DFT results

1. Cs2K2CdAsP in R-3m, R-3m-ordered, unlike-pair fraction 100%: r2SCAN hole conductivity effective mass (directional harmonic mean) 1.452 m₀, energy relative to the R3m ordering -0.068 meV/atom
2. SrRhO6I in P312: HSE06 (remark: doubtful: two programs disagree under PBEsol) theoretical direct gap E_g,dir 3.969 eV
3. MoPt2-type VNi2: BEEF-vdW DOS near E_F (about ±0.2 eV) 0.930 states/eV per atom, average band velocity magnitude at E_F 3.282 10⁵ m/s
4. zircon-type ScVO4 in I41/amd: TPSS strong-absorption onset (α = 10 μm⁻¹) 3.730 eV, reflectance (589 nm) 18.02 %, n at 589 nm 2.475, k (589 nm) 0.000, n at 193 nm 2.619, k (193 nm) 1.519
5. Pb4Zn2Se3Te3 in C2/m, at 1.5 GPa: PBEsol mean atomic volume 27 A^3/atom
6. SrMnF6 in P312: vdW-DF-cx theoretical E_gap 2.3 eV
7. CaSrV2O6 in I-42m, P = 4 GPa: optB88-vdW DOS near E_F (about ±0.2 eV) 0.337 states/eV per atom
8. MgCdHg2S4 in Pmm2: PBEsol (remark: doubtful) average ε_∞ 8.039, static refractive index n(0) averaged over directions 2.835
9. NaHTe in P21/m: PBEsol incompressibility 16 GPa
10. C6H18BGaO in P21/c: rev-vdW-DF2 electron band mass 0.90 m₀
11. MoPtAu in Cmmm, in the unit cell of MoPdPt: r2SCAN average nearest-neighbour interatomic distance 2.725 Å, mean Au-site bond distance (CN = 12) 2.790 Å
12. Ag2CuAu9 in C2/m: PBEsol (remark: doubtful: the k-mesh, or the interpolation on it, may be too coarse) unit-cell parameter a 13.91 Å, lattice constant b 5.743 Å
13. LaAgTiO4 in P4/nmm: B1WC theoretical E_gap 2.8 eV
14. Ga2Al4As3Bi3 in P3m1: r2SCAN+D3(BJ) reflectance (589 nm) 38.83 %, n at 589 nm 4.106, k (589 nm) 0.883, n at 193 nm 1.029, k (193 nm) 2.450
15. MnBeSe2 in I-42d: r2SCAN (remark: not the ground state) mean atomic volume 21 A^3/atom
16. Na2LiSbS4 in C2: MACE-MPA-0 (machine-learned potential) E_form -0.8 eV/atom
17. orthorhombic SiP in Cmc21: HSE06+D3(BJ) theoretical E_gap 1.9 eV [experimental value: band gap = 1.71 eV]
18. LuNbS4 in C2/c: r2SCAN hole conductivity effective mass (directional harmonic mean) 0.434 m₀
19. Ir4In3Sn3 in P2/m: PET-MAD-S 1.6 (machine-learned potential) incompressibility 133 GPa
20. Ca5Pt2Sn in I4/mcm, in the unit cell of Sr5Pt2Sn: PBEsol DOS near E_F (about ±0.4 eV) 0.505 states/eV per atom, modulus of rigidity (Hill average) 13.41 GPa, isotropic Young's modulus in the Voigt–Reuss–Hill (VRH) scheme 32.63 GPa, elastic tensor component C11 35.42 GPa, elastic tensor component C12 17.91 GPa, elastic tensor component C13 9.15 GPa
21. HfTiP in P-62m: PET-MAD-S 1.6 (machine-learned potential) min. optical phonon freq. at Γ (imag. as negative) 103.0 1/cm
22. cubic PuAl3: r2SCAN (remark: not the ground state) E_form -0.4 eV/atom [experimental value: PuAl3 (9-layer polytype, R-3m): formation enthalpy = -180.7 kJ/mol (solution calorimetry)]
23. Cd2Hg2SeTe3 in Amm2: HSE06 theoretical direct gap E_g,dir 0.434 eV
24. FrAgSnCl2F4 in C2: r2SCAN electron band mass 0.61 m₀